{"formula": "Sc4Sb2AsTe", "sg": "Cmmm", "case": "on the lattice of Sc4Bi2AsTe", "xc": "DFT (LDA)", "D(E) averaged from about 0.2 eV below to about 0.2 eV above EF [states/eV per atom]": 0.376}
{"formula": "MnSr2O3", "sg": "Immm, no. 71", "xc": "DFT-PBEsol", "D(E) averaged from about 0.2 eV below to about 0.2 eV above EF [states/eV per atom]": 0.181, "spin polarization ratio near the Fermi energy [%]": -21.15, "maximum atom-resolved spin moment [μ_B]": 2.722}
{"formula": "L10 CoPt", "sg": "P4/mmm", "case": "+2.4% uniaxial strain along [110], other dimensions held", "expt.": "CoPt (P4/mmm): ordered moment = 1.7 μB (for Co, on a powder)", "xc": "DFT-HSE06", "D(E) averaged from about 0.2 eV below to about 0.2 eV above EF [states/eV per atom]": 0.379, "spin polarization ratio near the Fermi energy [%]": -42.48, "maximum atom-resolved spin moment [μ_B]": 2.392}
{"formula": "Zr4GeC2S", "sg": "P-6m2, no. 187", "xc": "r²SCAN+rVV10", "D(E) averaged from about 0.2 eV below to about 0.2 eV above EF [states/eV per atom]": 0.357}
{"formula": "NiMn2CoFe2", "sg": "P4mm, no. 99", "xc": "DFT-r2SCAN", "D(E) averaged from about 0.2 eV below to about 0.2 eV above EF [states/eV per atom]": 0.606, "spin polarization ratio near the Fermi energy [%]": -50.87, "maximum atom-resolved spin moment [μ_B]": 3.636}
{"formula": "W2TiSb", "sg": "P4_2/mmc, no. 131", "xc": "LDA (VWN)", "D(E) averaged from about 0.2 eV below to about 0.2 eV above EF [states/eV per atom]": 0.529}
{"formula": "1T-PdSe2", "sg": "P-3m1", "case": "at 10 GPa", "xc": "DFT (LDA)", "D(E) averaged from about 0.2 eV below to about 0.2 eV above EF [states/eV per atom]": 0.413, "mean Fermi speed [10⁵ m/s]": 6.269}
{"formula": "CSi7", "sg": "R3, no. 146", "xc": "GFN1-xTB (tight binding)", "D(E) averaged from about 0.2 eV below to about 0.2 eV above EF [states/eV per atom]": 0.140}
{"formula": "Al2AgTi", "sg": "P4/mmm, no. 123", "xc": "OFR2", "D(E) averaged from about 0.2 eV below to about 0.2 eV above EF [states/eV per atom]": 0.521, "mean Fermi speed [10⁵ m/s]": 3.992}
{"formula": "Hf2N (dihafnium nitride)", "sg": "R-3m, no. 166", "xc": "DFT-r2SCAN", "D(E) averaged from about 0.2 eV below to about 0.2 eV above EF [states/eV per atom]": 0.700, "mean Fermi speed [10⁵ m/s]": 3.957, "direction-averaged Drude plasma frequency [eV]": 4.811, "ħω_p,c [eV]": 5.272, "mean ρ0 × λ over crystal directions [10⁻¹⁶ Ω m²]": 10.22, "basal-plane ρλ [10⁻¹⁶ Ω m²]": 11.99}
{"formula": "Ge3C", "sg": "R-3m, no. 166", "case": "ε_biax = +2.4% in the (0001) plane", "xc": "DFT-r2SCAN", "D(E) averaged from about 0.2 eV below to about 0.2 eV above EF [states/eV per atom]": 0.047, "energy difference ΔE with respect to the unstrained lattice [meV per atom]": 13.07, "average in-plane stress (tensile positive) [GPa]": 4.848}
{"formula": "HfTiZnGa", "sg": "I-4m2", "xc": "WC", "D(E) averaged from about 0.2 eV below to about 0.2 eV above EF [states/eV per atom]": 0.804, "mean Fermi speed [10⁵ m/s]": 3.351}
{"formula": "Bi3AuCo", "sg": "P2_1/m, no. 11", "case": "+2% (001) biaxial strain, out-of-plane dimension fixed", "xc": "optB88-vdW", "D(E) averaged from about 0.2 eV below to about 0.2 eV above EF [states/eV per atom]": 0.635}
{"formula": "SnAuCo", "sg": "I4/mmm, no. 139", "xc": "DFT-HSE06", "D(E) averaged from about 0.2 eV below to about 0.2 eV above EF [states/eV per atom]": 0.377}
{"formula": "W2PtCoP4", "sg": "P-3m1, no. 164", "xc": "DFT-HSE06", "D(E) averaged from about 0.2 eV below to about 0.2 eV above EF [states/eV per atom]": 0.231}
{"formula": "Al2ZnCuAu2Ti2", "sg": "P-4m2, no. 115", "xc": "r²SCAN+SOC", "D(E) averaged from about 0.2 eV below to about 0.2 eV above EF [states/eV per atom]": 0.555}